1. orthorhombic TiSnGe4Si2O16 (space group Pmm2, #25): r²SCAN density ρ 5.642 g cm⁻³, average distance from each atom to its closest neighbor 1.840 angstrom, lattice parameter a 6.218 angstrom, cell length b 6.302 angstrom, lattice parameter c 5.778 angstrom, mean nearest-neighbour (NN) distance of tin for a coordination number of 6 2.005 angstrom
2. tetragonal Ti6NbMoCo16 (space group I-42m, #121): PBEsol density ρ 8.293 g cm⁻³, average distance from each atom to its closest neighbor 2.443 angstrom, lattice parameter a 6.574 angstrom, lattice parameter c 13.15 angstrom, mean nearest-neighbour (NN) distance of niobium for a coordination number of 16 2.768 angstrom, mean nearest-neighbour (NN) distance of molybdenum for a coordination number of 16 2.742 angstrom
3. InGaAsN (space group I212121): PBEsol density ρ 6.175 g cm⁻³, average distance from each atom to its closest neighbor 2.160 angstrom, lattice parameter a 5.206 angstrom, cell length b 5.410 angstrom, lattice parameter c 10.44 angstrom, mean nearest-neighbour (NN) distance of arsenic for a coordination number of 4 2.528 angstrom
4. tetragonal Rb3TaO8 (space group I-42m, #121): PBEsol density ρ 4.727 g cm⁻³, average distance from each atom to its closest neighbor 1.868 angstrom, lattice parameter a 7.063 angstrom, lattice parameter c 7.962 angstrom, mean nearest-neighbour (NN) distance of rubidium for a coordination number of 4 2.810 angstrom [measured: a = 7.05, c = 8.05 Å (powder, X-ray diffraction)]